Simulation summary

W2GeSn3 (Cm) by PBEsol => atomic volume 18.1 A^3/atom
cadmium monosulfide (R-3m, No. 166) by PBEsol+D3 (remark: doubtful: it relaxed to a cell whose proportions differ from the given one's by over 8%) => atomic volume 22.6 A^3/atom; vs lab value: CdS (F-43m): volume = 24.81 Å³/atom (diffraction)
C10H6Ga2F4N4 (C2/m) by rVV10 => atomic volume 11.8 A^3/atom
Mg2SnSiAs4 (I-4, No. 82) by PBEsol => atomic volume 25.4 A^3/atom
MgBeZn2Se4 (I-42m, No. 121) by HSE06 => atomic volume 22.1 A^3/atom
Sr2AgO2I (R-3m, No. 166) by SevenNet-l3i5 (machine-learned potential) => atomic volume 25.4 A^3/atom
Sr2Pt3ZnGe4 (P-4m2, No. 115) by MS1 => atomic volume 19.5 A^3/atom
Sc3CoGa3Ge2 (P-62m, No. 189), +1.5% strain applied along the [1-100] axis by r²SCAN => atomic volume 16.8 A^3/atom
rutile tin(IV) oxide, ε_biax = -2.25% in the (100) plane by rigid-ion Morse (force field) => atomic volume 11.7 A^3/atom; vs lab value: unstrained SnO2 (P42/mnm): volume = 11.91 Å³/atom (diffraction)
C6H3Cl3 (C2/c, No. 15) by r²SCAN+rVV10 => atomic volume 14.2 A^3/atom
VIr3 (Pm-3m) by HSE06 => atomic volume 13.6 A^3/atom; vs lab value: volume = 13.85 Å³/atom (diffraction)
Zr4AlCdC2 (P-6m2, No. 187) by r²SCAN => atomic volume 17.9 A^3/atom
Pb6CdS7 (I4/mmm, No. 139), ε_biax = -0.5% in the (001) plane by PBEsol => atomic volume 24.7 A^3/atom
C11b Cr2Al, +1% strain applied along the [100] axis by PET-MAD-S 1.6 (machine-learned potential) => atomic volume 12.4 A^3/atom
Sc2Sn3N4 (P-3m1, No. 164) by LDA => atomic volume 13.7 A^3/atom
MnAu8Cu2 (C2/m, No. 12), ε_biax = -0.75% in the (100) plane by r²SCAN => atomic volume 16.3 A^3/atom
CGe2Si5 (Pmm2, No. 25) by SCAN+rVV10 => atomic volume 17.7 A^3/atom
carbon dioxide (Pbcn, No. 60), under 4 GPa pressure by HSE06+D3 => atomic volume 11.9 A^3/atom; vs lab value: CO2 (Pa-3) at ambient pressure: volume = 14.82 Å³/atom (150 K, diffraction)
Li2MgI4 (P2/m, No. 10) by HSE06 => atomic volume 30.5 A^3/atom
H8Ni3P2O12 (P21/c, No. 14) by r²SCAN+rVV10 => atomic volume 8.1 A^3/atom
Ge4S2SeTe (P4/mmm) by r²SCAN => atomic volume 22.2 A^3/atom
Y3NiZn2Al3 (P-62m) by MS-B86bl => atomic volume 19.7 A^3/atom
Ac2Lu4O8IBr (I4/mmm, No. 139) by PBEsol => atomic volume 18.3 A^3/atom
K2NiF4-type Ca2SiO4 (I4/mmm) by PBEsol => atomic volume 10.6 A^3/atom; vs lab value: Ca2SiO4 (P21/c): volume = 12.33 Å³/atom (diffraction)
Mo4GaPbC2 (P-6m2, No. 187) by PET-MAD-S 1.6 (machine-learned potential) => atomic volume 14.3 A^3/atom
φ-AgIn2 (I4/mcm) by HSE06 => atomic volume 22.7 A^3/atom; vs lab value: volume = 22.17 Å³/atom (diffraction)
rhombohedral Al4C3 (R-3m) by SevenNet-l3i5+D3(BJ) (machine-learned potential) => atomic volume 11.4 A^3/atom; vs lab value: volume = 11.42 Å³/atom (diffraction)
Zn3SeTe2 (C222, No. 21), ε_biax = +1.5% in the (001) plane by PBEsol => atomic volume 23.7 A^3/atom
Zn7S3Se4 (Imm2), +1% biaxial strain in the (001) plane by MACE-MPA-0+D3(BJ) (machine-learned potential) => atomic volume 21.5 A^3/atom
ZrCu4Zn (F-43m) by PET-OMat-S (machine-learned potential) => atomic volume 13.9 A^3/atom
La2PdPtGe2N2 (P-4m2, No. 115), -0.8% strain applied along the [110] axis by r²SCAN => atomic volume 17.6 A^3/atom
Ti4CoCu8Al3 (P4/mmm), at 12 GPa by PBEsol => atomic volume 12.2 A^3/atom